With HSE06, we obtain for tetragonal Na$_{2}$Ti$_{2}$As$_{2}$O [I4/mmm] (remark: in its own antiferromagnetic order) a magnetic moment of 0.00 μB per atom.

With optB86b-vdW, we obtain for gamma-Ge$_{3}$N$_{4}$ [Fd$\bar{3}$m] a formation energy of -0.10 eV per atom. When Ge3N4 (phase not stated) is measured, the formation enthalpy is -67 kJ/mol (298 K).

Calculations on K2AgIn3Se6 [C2/c] with r2SCAN0 yield a computed band gap of 3.05 eV.

With PBE, we obtain for CaTa4O11 [P6322] a volume of 13.2 Å³ per atom. Measurements on it find a volume of 12.81 Å³/atom (diffraction).

With r²SCAN, we obtain for cubic RbOs$_{2}$O$_{6}$ [Fd$\bar{3}$m] a lattice constant a of 10.113 Å. When it is measured, a = 10.114 Å (β-pyrochlore).

With PBEsol, we obtain for monoclinic BaSnS$_{2}$ [P2$_{1}$/c] a computed least direct gap of 1.72 eV. As measured, BaSnS2 (P21/c) has a band gap of 2.4 eV (monoclinic).

With PBE, we obtain for tetragonal CsAuCl$_{3}$ perovskite [I4/mmm] a volume of 32.9 Å³ per atom. As measured, it has a volume of 30.49 Å³/atom (diffraction).

Calculations on orthorhombic Cu$_{3}$PS$_{4}$ [Pmn2$_{1}$] with r²SCAN yield a lattice constant a of 7.234 Å, a lattice constant b of 6.295 Å and a lattice constant c of 6.042 Å. In experiments on it, a = 7.289, b = 6.334, c = 6.083 Å (single crystal, 296 K, single-crystal XRD, on the paper's own axes).

Calculations on orthorhombic GeS [Pnma] with LDA yield a volume of 19.0 Å³ per atom. Experiment gives GeS (Pnma) a volume of 20.48 Å³/atom (diffraction).

Calculations on hexagonal Ti$_{2}$Ga [P6$_{3}$/mmc] with vdW-DF3-opt2 yield a lattice constant a of 4.498 Å and a lattice constant c of 5.404 Å. As measured, it has a = 4.514 Å (B8_2 (Ni2In type)).

With rVV10, we obtain for Heusler-type Mn$_{3}$Si a spin moment of Mn of 1.99 μB. Experiment gives it an ordered moment of 2 μB (Heusler type, for Mn, Mn I site, approximate).

With r²SCAN, we obtain for hexagonal YbAgGe [P$\bar{6}$2m] a volume of 20.6 Å³ per atom. In the lab, it shows a volume of 19.81 Å³/atom (diffraction).

Calculations on chalcopyrite ZnGeAs$_{2}$ with r2SCANh yield an isotropic shear modulus of 45.5 GPa, an isotropic Young's modulus of 113 GPa, an isotropic Poisson's ratio of 0.239, an elastic constant C11 of 114 GPa, an elastic constant C12 of 50.4 GPa and an elastic constant C13 of 51.7 GPa.

With PET-MAD (a learned potential that was trained on r2SCAN), at its own relaxed structure and not DFT's, we obtain for zinc-blende GaSb [F-43m] a formation energy of -0.24 eV per atom. In experiments on it, the formation enthalpy is -44 kJ/mol, or -0.228 eV/atom (zincblende, 298 K).

With r2SCANh, we obtain for perovskite CaSnO$_{3}$ a formation energy of -2.50 eV per atom.

With PBE0, we obtain for spinel ZnCr$_{2}$S$_{4}$ a formation energy of -1.08 eV per atom.

Calculations on Cu2NiSn [Fm-3m] with BEEF-vdW yield a magnetic moment of 0.00 μB per atom.

Calculations on CrB [Cmcm] with PBE+D3 yield a volume of 8.1 Å³ per atom. As measured, it has a volume of 8.55 Å³/atom (diffraction).

With r2SCANh, we obtain for L21 Ni$_{2}$MnIn a magnetic moment of 1.50 μB per atom. As measured, it has a net moment of 1.1 μB/atom.

With r²SCAN, we obtain for scheelite SrWO4 [I41/a] a lattice constant a of 5.431 Å and a lattice constant c of 11.930 Å. When it is measured, a = 5.4 Å (tetragonal).

Calculations on monoclinic ordered Ba$_{0.6}$Sr$_{0.4}$TiO$_{3}$ [C2/m] with r²SCAN yield an electronic permittivity of 5.89.

Calculations on orthorhombic SrB$_{4}$O$_{7}$ [Pmn2$_{1}$] with HSE06 yield a lattice constant a of 10.728 Å, a lattice constant b of 4.424 Å and a lattice constant c of 4.232 Å. In the lab, it shows a = 10.706, b = 4.431, c = 4.237 Å (diffraction, on the paper's own axes).

Calculations on cubic BaF$_{2}$ with SCAN yield a TO phonon at Γ of 189 cm⁻¹. When it is measured, the zone-centre TO phonon is 184 cm⁻¹ (fluorite, F1u mode, infrared).

With r2SCAN+rVV10, we obtain for Li2B4O7 [I41cd] a cohesive energy of 6.34 eV per atom.

Calculations on LaRhO3 [Pnma] (on the r2SCAN structure) with r2SCANh yield a computed band gap of 1.72 eV. Experimentally, it has a band gap of 1.6 eV (perovskite, approximate value).

With HSE06+D3, we obtain for In2Te3 [Imm2] (remark: of the electrons alone, at long wavelengths) a refractive index of 3.04 and a birefringence of 0.0520.

With DD-r2SCANH with spin-orbit coupling, we obtain for monoclinic Cu$_{2}$GeS$_{3}$ (geometry optimized with r2SCAN) a computed least direct gap of 0.95 eV. Measurements on it find a band gap of 1.59 eV (exciton photoluminescence).

Calculations on fluorite-type SrCl$_{2}$ with r²SCAN yield a bulk modulus of 38 GPa. In experiments on it, the bulk modulus is 36 GPa (fluorite, 298 K, isothermal, from single-crystal constants, Brillouin scattering elastic constants).

With vdW-DF-cx, we obtain for perovskite KMgF3 [Pm-3m] a lattice constant a of 4.014 Å. Experimentally, it has a = 3.973 Å (perovskite).

With rVV10, we obtain for GdAg2 [I4/mmm] (remark: in its own antiferromagnetic order) a magnetic moment of 0.00 μB per atom.

With LDA, we obtain for monoclinic Li$_{2}$In$_{2}$SiS$_{6}$ [Cc] a volume of 20.7 Å³ per atom. In the lab, it shows a volume of 21.87 Å³/atom (296 K, diffraction).

With r2SCAN+D4, we obtain for diaspore (AlO(OH)) [Pnma] a volume of 7.3 Å³ per atom. Experiment gives AlO(OH) (Pnma) a volume of 7.38 Å³/atom (diffraction).